Q: What does PBEsol give for rock-salt sodium bromide (Fm-3m) (-1.5% biaxial strain in the (110) plane) (remark: without LO-TO splitting)?
A: The maximum zone-center phonon frequency (no LO-TO splitting) is 155 cm^-1.
In experiments on NaBr (Fm-3m), the highest zone-centre phonon is 135 cm⁻¹ (film, far-infrared transmission).

Q: What does PBEsol give for rhombohedral perovskite potassium niobium oxide (at 6 GPa)?
A: The CBM effective mass is 0.51 m₀.